Calculated properties

Within HSE06, NiPtBi₃ (P2₁/m, No. 11) (under an applied pressure of 2 GPa) is found to have a volume of 22.5 Å^3/atom.
Within PBEsol+D3(BJ), SrAg₂ (P6/mmm, No. 191) is found to have a volume of 23.9 Å^3/atom. When SrAg2 (Imma) is measured, the volume is 25.57 Å³/atom (diffraction).
Within HSE06+D3(BJ), C18H12CuS12 (P-1) (+1.5% biaxial strain in the (010) plane) is found to have a volume of 12.5 Å^3/atom. Experimentally, unstrained C18H12CuS12 (P-1) has a volume of 12.90 Å³/atom (293 K, diffraction).
HgFeRh₄Al₂ (P4/mmm, No. 123) was studied in r2SCAN, where its volume equals 14.2 Å^3/atom.
Within PBEsol, B5P2BiSb2 (R3m) is found to have a volume of 15.8 Å^3/atom.
Within vdW-DF3-opt1, CBrN (P4/nmm, No. 129) (under an applied pressure of 1.5 GPa) is found to have a volume of 19.0 Å^3/atom.
LiHS (lithium hydrosulfide) (Pmc2₁, No. 26) was studied in LDA, where its volume equals 14.5 Å^3/atom. As measured, it has a volume of 15.81 Å³/atom (diffraction).
Nb2WMo4 (Fmm2) (+1.2% uniaxial strain along [010]) was studied in r2SCAN, where its volume equals 16.3 Å^3/atom.
Li₂BaSnSTeSe₂ (Cm, No. 8) was studied in LDA, where its volume equals 26.2 Å^3/atom.
Pd6CuAuIn2 (P-1) (-0.8% biaxial strain in the (001) plane) was studied in PBEsol, where its volume equals 15.3 Å^3/atom.
Within GAM, In₂SnS (I-42d, No. 122) (+4.5% equibiaxial strain in (001)) is found to have a volume of 36.1 Å^3/atom.
Within PET-OMat-S (machine-learned potential), ordered InAs₀.₅P₀.₅ (Pmn2₁, No. 31) is found to have a volume of 28.0 Å^3/atom.
BaTeF₆ (C2/m, No. 12) was studied in r2SCAN, where its volume equals 25.3 Å^3/atom. Experiment gives BaTeF6 (Fdd2) a volume of 16.11 Å³/atom (diffraction).
Within Hartree-Fock+SOC, Zn2SnSiP4 (I-4) is found to have a volume of 22.3 Å^3/atom.
Within r2SCAN, Nb3Au (Pm-3n) is found to have a volume of 17.7 Å^3/atom. In the lab, it shows a volume of 17.73 Å³/atom (diffraction).
ordered W₀.₃₇₅Mo₀.₆₂₅ (Imm2, No. 44) was studied in HSE06, where its volume equals 15.6 Å^3/atom.
Within PBEsol, CaCo₂As₂ (I4/mmm, No. 139) is found to have a volume of 15.7 Å^3/atom.
La2Pt8NiPd (P6/mmm) (-1% biaxial strain in the (10-10) plane) was studied in r2SCAN, where its volume equals 18.0 Å^3/atom.
ordered Hg₀.₅Cd₀.₅S₀.₇₅Se₀.₂₅ (Pmm2, No. 25) was studied in SCAN, where its volume equals 26.3 Å^3/atom.
Within GFN1-xTB (tight binding), Ga2AlP3 (Cm) (+2% biaxial strain in the (010) plane) is found to have a volume of 22.7 Å^3/atom.
Within PBEsol, Ta3VO8 (I-42m) is found to have a volume of 10.2 Å^3/atom.
Hf6SiGe5 (C2) was studied in GAM, where its volume equals 17.5 Å^3/atom.
Within r2SCAN, ordered Cs₂.₅K₀.₅P (P-6m2, No. 187) is found to have a volume of 44.3 Å^3/atom.
Within r²SCAN+D3(BJ), AsCl₃ (arsenic trichloride) (R-3, No. 148) (under an applied pressure of 8 GPa) is found to have a volume of 20.9 Å^3/atom.
C₁₄H₁₈Br₂At₂N₂ (P-1, No. 2) (ε_[100] = -0.75%, uniaxial) was studied in HSE06, where its volume equals 15.2 Å^3/atom.
Within SevenNet-l3i5 (machine-learned potential), Pt₂Co₇Ni (P3m1, No. 156) (under an applied pressure of 20 GPa) is found to have a volume of 11.3 Å^3/atom.
CoPtNi2Si4 (Pm) (-2% uniaxial strain along [100]) was studied in GFN1-xTB (tight binding) (remark: doubtful: it relaxed to a cell whose proportions differ from the given one's by over 8%), where its volume equals 13.9 Å^3/atom.
Within PET-OMAD-S (machine-learned potential), ordered Cs₁.₅Rb₀.₂₅K₀.₂₅AuP (Cm, No. 8) is found to have a volume of 32.3 Å^3/atom.
Within MACE-MPA-0+D3(BJ) (machine-learned potential), C₂₀H₁₇ClN₂O₄ (P1, No. 1) (under an applied pressure of 4 GPa) is found to have a volume of 8.6 Å^3/atom. Experimentally, C20H17ClN2O4 (P1) at ambient pressure has a volume of 10.29 Å³/atom (296 K, diffraction).
Within PBEsol, Ga₃N₂As (R3, No. 146) (under an applied pressure of 3 GPa) is found to have a volume of 14.3 Å^3/atom.
Ni₂Mo₂AgCu₃ (P4mm, No. 99) was studied in PET-OMat-S (machine-learned potential), where its volume equals 13.2 Å^3/atom.
Lu4CGa2 (I4/mmm) was studied in vdW-DF-cx, where its volume equals 21.5 Å^3/atom.